Computed values

orthorhombic tantalum pentoxide (space group Pbam), +1% uniaxial strain along [100] by DFT-PBEsol => me* 0.69 m_0
cubic CdPd (space group Pm-3m) by DFT-HSE06 => mean atomic volume 17.2 Å³ per atom; vs observed: CdPd (P4/mmm): volume = 16.64 Å³/atom (diffraction)